* K2CrMnF10 [Pmc21]: PBE+U lattice constant a 5.487 Å, lattice constant b 7.620 Å, lattice constant c 10.44 Å
* Pt₂CuAl [P4/mmm, no. 123], +2.4% uniaxial strain along [001]: PBEsol mean transverse strain -0.863 %
* Na3CoO3 [I-43m], -2.25% uniaxial strain along [001]: SevenNet-l3i5 (machine-learned potential) volume 15.6 Å³/atom [measured: unstrained Na3CoO3 (P-1): volume 13.78 Å³/atom (diffraction)]
* CsSrI₃ [Pm-3m, no. 221]: PBEsol (remark: without LO-TO splitting) highest zone-center phonon 146 cm-1